Task: estimate the GGA-PBEsol result for MgSnPAs (R3m, rhombohedral).
Answer: D<sub>calc</sub> 3.943 g/cm^3, mean NN distance 2.542 Å, lattice parameter a 4.210 Å, unit-cell parameter c 20.49 Å and Sn-site bond length averaged over the 4 nearest neighbours 2.614 Å

Task: estimate the r²SCAN result for LiRhAl<sub>2</sub> (Fm-3m, cubic).
Answer: stiffness matrix element C44 106.8 GPa, Poisson's ratio ν<sub>H</sub> in the Hill approximation 0.283, polycrystalline longitudinal sound velocity 6.565 km/s, polycrystalline shear wave velocity 3.610 km/s and Θ<sub>D</sub> (elastic) 503.7 K

Task: estimate the HSE06@PBE result for lithium indium oxide (LiInO<sub>2</sub>) (R-3m, rhombohedral) (-0.75% uniaxial deformation along [0001]).
Answer: theoretical band gap 3.88 eV
Experiment gives LiInO2 (I41/amd) an optical gap of 4.0 eV (from a Tauc plot, at an unstated temperature, by diffuse reflectance, on a powder).

Q: What does LDA give for CuZnCr4O8 (I-4m2)?
A: The DOS within ~0.4 eV of E<sub>F</sub> is 0.351 states/eV per atom and the largest local magnetic moment (spin contribution) is 2.470 Bohr magnetons.

Task: estimate the r²SCAN result for wurtzite Si<sub>0.5</sub>Ge<sub>0.5</sub> (uniaxial [1-100] strain of +2%, laterally clamped).
Answer: ΔE vs. the undeformed cell 4.640 meV per atom and σ (uniaxial, tension positive) 3.438 GPa

Task: estimate the PET-MAD-S 1.6+D3(BJ) (machine-learned potential) result for BiSbSeTe2 (Cm).
Answer: Hill-averaged shear modulus G<sub>H</sub> 16.69 GPa and E<sub>VRH</sub> 42.26 GPa

Q: What does GW (G0W0@PBEsol) give for LiNbO2 (P63/mmc) (+1% biaxial strain in the (0001) plane)?
A: The theoretical band gap is 2.35 eV.

Q: What does r²SCAN give for Rb5AgTe3 (P-62m) (at 4 GPa)?
A: The theoretical smallest direct gap is 1.419 eV.